According to GW (G0W0@r2SCAN), Pb3HfO8 in P2/c (start: r²SCAN) has a theoretical electronic band gap of 1.78 eV. According to r²SCAN, the (213) facet of Si₂BP in I4̄2d (remark: may be polar) has a surface formation energy of 1.85 J m-2. At the r²SCAN level, MgB₁₆N₁₆ in P2/m shows an E_f of -1.31 eV/atom. According to r²SCAN, V₂W₂AlC₃ in P6₃/mmc has a crystallographic density Dx of 9.96 g cm⁻³, a signed distance to the hull of all other phases (positive above) of 118 meV/atom, a cohesive energy per atom of 6.74 eV/atom and a total density of states (TDOS) at EF of 0.62 per eV per atom. According to r2SCAN+rVV10, the (101) surface of chalcopyrite ZnGeP2 in I-42d has a surface formation energy of 1.09 J m-2. At the r2SCAN+rVV10 level, CaZr₂N₃ in Immm shows a crystallographic density Dx of 5.82 g cm⁻³, a signed distance to the hull of all other phases (positive above) of 33 meV/atom, a cohesive energy per atom of 6.63 eV/atom and a total density of states (TDOS) at EF of 0.21 per eV per atom. At the r²SCAN level, claudetite As2O3 in P21/c shows a mean atomic volume of 17.1 Å³ per atom. As measured, it has a volume of 15.41 Å³/atom (diffraction). At the r²SCAN level, V_Y (q = 0) in Y₂Os₃Si₅ in Pnnm shows a change in total supercell magnetisation on introducing a vacancy of 0.00 μ_B.